pyrite-type RuS2 (Pa-3): theory against experiment

Lattice constant a. Calculations give 5.633 Å with MS2, 5.624 Å with SCAN, 5.662 Å with r2SCAN-L, 5.771 Å with BLYP, 5.629 Å with vdW-DF3-opt2, 5.58 Å with PBEsol, 5.649 Å with PBE, 5.617 Å with r2SCAN+rVV10, 5.57 Å with revPBE+D3, 5.542 Å with HSE06+D3, 5.631 Å with r²SCAN, 5.55 Å with LDA, 5.601 Å with PBE0 and 5.615 Å with r2SCAN+D4. Experiment gives 5.58 Å (pyrite).

Lattice thermal conductivity at 300 K. Calculations give 29 W/(m K) with r²SCAN, 29.2 W/(m K) with Boltzmann equation in r2SCAN, 37.03 W/(m K) with PBEsol and 29.48 W/(m K) with PET-OMat-S (machine-learned potential). In the lab it is 20 W/(m K) (thermal conductivity, polycrystal, 300 K).

Formation energy. Calculations give -0.857 eV/atom with LDA, -0.805 eV/atom with HSE06, -0.826 eV/atom with PBE0, -0.695 eV/atom with PBE+D3, -0.679 eV/atom with vdW-DF3-opt2, -0.703 eV/atom with r²SCAN, -0.707 eV/atom with PBEsol, -0.565 eV/atom with PBE, -0.448 eV/atom with revPBE, -0.522 eV/atom with revTPSS, -0.651 eV/atom with r2SCAN-L, -0.526 eV/atom with vdW-DF2, -0.59 eV/atom with rVV10 and -0.782 eV/atom with r2SCANh. In the lab it is -206 kJ/mol, or -0.711 eV per atom (formation enthalpy) and -205.9 kJ/mol, or -0.7113 eV/atom (formation enthalpy, cubic, 298 K).

Density. Calculations give 6.25 g/cm³ with HSE06, 6.317 g/cm³ with PBEsol, 6.19 g/cm³ with r2SCAN+rVV10, 6.14 g/cm³ with r²SCAN, 6.229 g/cm³ with r2SCAN+D3(BJ), 6.13 g/cm³ with rev-vdW-DF2, 6.09 g/cm³ with PBE and 6.27 g/cm³ with PBE+D3(BJ). Experiment gives 6.248 g/cm³ (pyrite, 298 K, X-ray diffraction) and 6 g/cm³ (laurite, pyrite type).

Cohesive energy. Calculations give 4.86 eV/atom with PBE, 4.77 eV/atom with r²SCAN, 4.68 eV/atom with the RPA on formation and cohesion (on r2SCAN's orbitals), 5.02 eV/atom with r2SCAN+rVV10, 4.57 eV/atom with diffusion Monte Carlo, on the r2SCAN structure and 4.68 eV/atom with RPA, on the r2SCAN structure. Measurements give 4.88 eV per atom.

Direct gap. Calculations give 3.41 eV with r2SCAN0, 1.15 eV with r2SCAN+D3, 1.73 eV with HSE03, 1.11 eV with SCAN, 2.12 eV with HSE06, 1.15 eV with r²SCAN, 1.91 eV with DD-RSH-CAM with spin-orbit coupling, on the r2SCAN structure, 0.76 eV with PBEsol, 0.75 eV with GW (G₀W₀@PBE), 0.78 eV with GW (G₀W₀@PBEsol), 2.65 eV with PBE0@PBE, 2.04 eV with PBEsol-1/2, on the r2SCAN structure, 0.81 eV with PBE and 0.73 eV with LDA. Measurements give 1.85 eV (smallest direct gap).